First-principles data

Task: estimate the r2SCAN meta-GGA result for Ti4SnTe8 (I-4m2).
Answer: lattice parameter a 8.137 angstrom and cell parameter along the c axis 11.51 angstrom

Task: estimate the HSE06 hybrid DFT result for Al2Se3TeZn (P1).
Answer: lattice parameter a 5.707 angstrom, unit-cell parameter b 5.742 angstrom and cell parameter along the c axis 6.785 angstrom

Task: estimate the r2SCAN meta-GGA result for hydrogen at the oxygen position (H_O) (site 2 of 2) in BaO3Sn2 (C2/c) (substitution level 1/18).
Answer: lattice parameter a 5.647 angstrom, unit-cell parameter b 10.78 angstrom, cell parameter along the c axis 8.186 angstrom and relative change in volume per atom -0.805 %

Experimentally, GeS2 (Fdd2) has a = 11.66, b = 22.34, c = 6.86 Å (diffraction, on the paper's own axes).
Q: What does r2SCAN meta-GGA give for GeS2 (germanium(IV) sulfide) (Fdd2) (remark: doubtful: the cells may differ in a second way, such as a distortion that only some of them made, so their differences needn't come from the stated change)?
A: The lattice parameter a is 11.19 angstrom and the cell parameter along the c axis is 7.922 angstrom.

Task: estimate the DFT (PBEsol) result for NdCuAl3 (I4mm).
Answer: lattice parameter a 4.183 angstrom, cell parameter along the c axis 10.60 angstrom, ρ 5.170 g/cm³, ⟨dNN⟩ 2.545 angstrom and minimum distance between any two atoms 2.367 angstrom

Task: estimate the DFT (PBEsol) result for Ca substituting for V in A15 V3Pd (Pm-3n) (8.33% Ca).
Answer: lattice parameter a 4.826 angstrom, ⟨dNN⟩ (dopant site, 14-fold coordination) 2.871 angstrom and relative change in volume per atom 4.838 %

Q: What does r2SCAN meta-GGA give for B substituting for C in CsAuC2 (P4/mmm) (1 in 32)?
A: The lattice parameter a is 4.790 angstrom, the cell parameter along the c axis is 5.204 angstrom, the d_avg (doped site to nearest atom) is 1.386 angstrom and the relative change in volume per atom is 0.408 %.

Q: What does r2SCAN meta-GGA give for Ru substituting for Fe in FePS (P21/c) (1 in 12)?
A: The lattice parameter a is 5.522 angstrom, the unit-cell parameter b is 5.516 angstrom, the cell parameter along the c axis is 5.569 angstrom, the ⟨dNN⟩ (dopant site, 6-fold coordination) is 2.313 angstrom and the relative change in volume per atom is 1.368 %.

Q: What does r2SCAN meta-GGA give for nitrogen at the oxygen position (N_O) (site 2 of 3) in Hf2O9Pb3Sn (P3m1) (substitution level 1/18)?
A: The lattice parameter a is 5.842 angstrom, the cell parameter along the c axis is 7.250 angstrom, the ⟨dNN⟩ (dopant site, 2-fold coordination) is 2.182 angstrom and the relative change in volume per atom is 0.842 %.

Q: What does DFT (PBEsol) give for CdPb3Te4 (Cmmm)?
A: The lattice parameter a is 8.931 angstrom, the unit-cell parameter b is 12.63 angstrom, the cell parameter along the c axis is 4.474 angstrom, the ρ is 8.187 g/cm³, the ⟨dNN⟩ is 3.111 angstrom and the average distance between Pb and its 6 nearest neighbours is 3.194 angstrom.

Q: What does r2SCAN meta-GGA give for lead at the silicon position (Pb_Si) (site 1 of 7) in Ge4Si7Sn (P3m1) (substitution level 1/28)?
A: The lattice parameter a is 3.983 angstrom, the cell parameter along the c axis is 19.54 angstrom, the ⟨dNN⟩ (dopant site, 4-fold coordination) is 2.614 angstrom and the relative change in volume per atom is 1.584 %.

Q: What does r2SCAN meta-GGA give for LaRu2Sb2 (I4/mmm)?
A: The lattice parameter a is 4.446 angstrom, the cell parameter along the c axis is 11.14 angstrom, the ρ is 8.817 g/cm³, the ⟨dNN⟩ is 2.756 angstrom and the minimum distance between any two atoms is 2.576 angstrom.

Q: What does r2SCAN meta-GGA give for H5Rb3Zn (I4/mcm)?
A: The lattice parameter a is 7.833 angstrom and the cell parameter along the c axis is 11.62 angstrom.

Task: estimate the r2SCAN meta-GGA result for iron at the ruthenium position (Fe_Ru) in In2MgRu (Cmcm) (substitution level 1/6).
Answer: lattice parameter a 3.301 angstrom, unit-cell parameter b 10.73 angstrom, cell parameter along the c axis 8.828 angstrom, ⟨dNN⟩ (dopant site, 11-fold coordination) 2.932 angstrom and relative change in volume per atom -0.289 %

Task: estimate the r2SCAN meta-GGA result for NbRu6Ta2Ti3 (P4mm).
Answer: lattice parameter a 4.392 angstrom and cell parameter along the c axis 9.371 angstrom

Task: estimate the r2SCAN meta-GGA result for BrCl2Rb (P63/mmc).
Answer: lattice parameter a 5.348 angstrom and cell parameter along the c axis 14.54 angstrom